{"compound": "orthorhombic CdZnGeO4", "space_group": "Pmc21, #26", "method": "GGA-PBEsol", "mean atomic volume [Å³/atom]": 10.7}
{"compound": "orthorhombic HgZnPI", "space_group": "Pmm2, #25", "system": "+1% (001) biaxial strain", "method": "PET-OMAD-S (machine-learned potential)", "mean atomic volume [Å³/atom]": 28.2}
{"compound": "rhombohedral CdHgAsBr", "space_group": "R3m, #160", "system": "under uniaxial strain of -1.2% in the [0001] direction", "method": "GGA-PBE", "mean atomic volume [Å³/atom]": 32.9}
{"compound": "GaAlAs2", "space_group": "P2/m", "method": "SCAN", "mean atomic volume [Å³/atom]": 23.4}
{"compound": "K2Si2O5", "space_group": "I41/a", "method": "GGA-PBEsol", "mean atomic volume [Å³/atom]": 16.4, "expt.": "K2Si2O5 (Cc): volume = 15.15 Å³/atom (150 K, diffraction)"}
{"compound": "RuNiGe2", "space_group": "P4/mmm", "method": "PET-OMat-S (machine-learned potential)", "mean atomic volume [Å³/atom]": 13.5}
{"compound": "hexagonal TiCoGe", "space_group": "P-62m, #189", "system": "-0.75% (0001) biaxial strain", "method": "GGA-PBE", "mean atomic volume [Å³/atom]": 13.7}
{"compound": "trigonal ordered In0.5Ga0.5As", "space_group": "P3m1, #156", "method": "GGA-PBEsol", "mean atomic volume [Å³/atom]": 25.4}
{"compound": "hexagonal ordered W0.25Mo0.75Te2", "space_group": "P-6m2, #187", "method": "rVV10", "mean atomic volume [Å³/atom]": 26.7}
{"compound": "rhombohedral ordered CoGe0.25Si0.75", "space_group": "R3, #146", "system": "-0.75% (0001) biaxial strain", "method": "PET-OMAD-S (machine-learned potential)", "mean atomic volume [Å³/atom]": 10.8}
{"compound": "orthorhombic Y2BiSbO7", "space_group": "Imma, #74", "method": "CHGNet 0.3.0 (machine-learned potential)", "mean atomic volume [Å³/atom]": 14.1}
{"compound": "rhombohedral ordered Ga1.5Al0.5O3", "space_group": "R3, #146", "system": "+2% (0001) biaxial strain", "method": "MACE-MPA-0 (machine-learned potential)", "mean atomic volume [Å³/atom]": 9.9}
{"compound": "trigonal GaAl2H9", "space_group": "P-3m1, #164", "method": "PET-MAD-S 1.6 (machine-learned potential)", "mean atomic volume [Å³/atom]": 10.0}
{"compound": "tetragonal ThSbSe", "space_group": "P4/nmm, #129", "method": "r2SCAN+SOC", "mean atomic volume [Å³/atom]": 26.9}
{"compound": "tetragonal barium iron molybdate", "space_group": "P4/mmm, #123", "method": "MACE-MPA-0 (machine-learned potential)", "mean atomic volume [Å³/atom]": 13.9, "expt.": "Ba2FeMoO6 (Fm-3m): volume = 13.13 Å³/atom (diffraction)"}
{"compound": "orthorhombic KNaMnF4", "space_group": "Amm2, #38", "method": "MACE-MPA-0 (machine-learned potential)", "mean atomic volume [Å³/atom]": 16.4}
{"compound": "hexagonal Na2ZnTaO4", "space_group": "P-6m2, #187", "method": "r2SCAN meta-GGA", "mean atomic volume [Å³/atom]": 13.7}
{"compound": "orthorhombic ordered Ba0.5Sr0.5TiO3", "space_group": "Imm2, #44", "system": "+1.5% (001) biaxial strain", "method": "GGA-PBEsol", "mean atomic volume [Å³/atom]": 12.5}
{"compound": "tetragonal LaRhGe3", "space_group": "I4mm, #107", "system": "-2.4% (110) biaxial strain", "method": "GGA-PBEsol", "mean atomic volume [Å³/atom]": 18.9}
{"compound": "orthorhombic AuTe2I", "space_group": "Pmma, #51", "method": "MACE-MPA-0 (machine-learned potential)", "mean atomic volume [Å³/atom]": 34.1, "expt.": "volume = 30.24 Å³/atom (diffraction)"}
{"compound": "tetragonal SmCo4B4", "space_group": "P42/n, #86", "method": "GGA-PBE", "mean atomic volume [Å³/atom]": 10.4}
{"compound": "orthorhombic ordered Sn0.5Si1.5GeC", "space_group": "Cmm2, #35", "method": "GFN1-xTB (tight binding)", "mean atomic volume [Å³/atom]": 16.3}
{"compound": "monoclinic AgHgSbS3", "space_group": "Cc, #9", "method": "DFT-LDA", "mean atomic volume [Å³/atom]": 21.6}
{"compound": "cubic ordered Mg0.5Zn0.5Co2O4", "space_group": "F-43m, #216", "method": "GGA-PBEsol", "mean atomic volume [Å³/atom]": 9.4}
{"compound": "B2NAs", "space_group": "R3m", "method": "GGA-PBEsol", "mean atomic volume [Å³/atom]": 9.7}
{"compound": "WZ gallium arsenide", "method": "GGA-PBEsol", "mean atomic volume [Å³/atom]": 22.7, "expt.": "GaAs (F-43m): volume = 22.59 Å³/atom (diffraction)"}
{"compound": "monoclinic MnCoNi6", "space_group": "C2/m, #12", "system": "-0.5% (001) biaxial strain", "method": "MEAM (force field)", "mean atomic volume [Å³/atom]": 11.1}
{"compound": "cubic NaCuO", "space_group": "F-43m, #216", "method": "GGA-PBE", "mean atomic volume [Å³/atom]": 12.7, "expt.": "NaCuO (I4/m): volume = 15.31 Å³/atom (diffraction)"}
{"compound": "monoclinic ordered Mg0.5Zn0.5O", "space_group": "Cm, #8", "system": "at 2 gigapascals", "method": "r2SCAN meta-GGA", "mean atomic volume [Å³/atom]": 11.7}
{"compound": "orthorhombic MnPtNi2", "space_group": "Pmm2, #25", "system": "-0.8% (010) biaxial strain", "method": "SevenNet-0 (machine-learned potential)", "mean atomic volume [Å³/atom]": 12.5}
{"compound": "β-tridymite silica", "space_group": "P63/mmc, #194", "system": "under uniaxial strain of -2.4% in the [11-20] direction", "method": "non-SCC DFTB (tight binding)", "mean atomic volume [Å³/atom]": 16.1, "expt.": "unstrained SiO2 (P63/mmc): volume = 15.23 Å³/atom (diffraction)"}
{"compound": "tetragonal Ni2Cu", "space_group": "I4/mmm, #139", "method": "GGA-PBE", "mean atomic volume [Å³/atom]": 11.2}